DFT results

Sr₂TaSnO₆ [P4/mmm] by MACE-MPA-0 (machine-learned potential) => V/N 14.1 Å³/atom
GeSb2Se4 [I-4m2] by DFT (LDA) => V/N 24.7 Å³/atom
TiNiGe₂ [Pmn2₁], -0.75% biaxial strain in the (001) plane by DFT (LDA) => V/N 13.7 Å³/atom
ferroelectric orthorhombic HfO₂ by SevenNet-0 (machine-learned potential) => V/N 11.2 Å³/atom [experiment: HfO2 (P21/c): volume = 11.53 Å³/atom (diffraction)]
AlPO₄ [P2₁], +3% biaxial strain in the (010) plane by DFT (LDA) => V/N 14.2 Å³/atom [experiment: unstrained AlPO4 (P3121): volume = 12.86 Å³/atom (diffraction)]
Mg₂CrCo₅B₂ [P4/mbm] by DFT (PBE) => V/N 10.6 Å³/atom
WMoO6 [Amm2] by CHGNet 0.3.0 (machine-learned potential) => V/N 14.6 Å³/atom
CSi₇ [R3m] by GFN1-xTB (tight binding) => V/N 19.3 Å³/atom
Sr₂CdAlBi₄ [I4̄m2], -1.5% biaxial strain in the (001) plane by DFT (PBE) => V/N 31.2 Å³/atom
GaSbSe₂Te [R3m] by PBE+D3(BJ) => V/N 25.4 Å³/atom
demicheleite-(Br) (BiSBr), +2% biaxial strain in the (010) plane by PET-MAD-S 1.6+D3(BJ) (machine-learned potential) => V/N 28.4 Å³/atom [experiment: unstrained BiSBr (Pnma): volume = 26.00 Å³/atom (diffraction)]
cryolite-type Na₃YF₆ [P2₁/c] by DFT (PBE) => V/N 15.0 Å³/atom
Ti3AlN [Pm-3m] by DFT (LDA) => V/N 13.3 Å³/atom
HfVO4 [Pc], -1.5% biaxial strain in the (010) plane by SevenNet-0 (machine-learned potential) => V/N 10.9 Å³/atom
Al₃B₅N₈ [Pmm2], at 4 GPa by rev-vdW-DF2 => V/N 9.8 Å³/atom
rock-salt GeC by DFT (PBEsol) => V/N 10.2 Å³/atom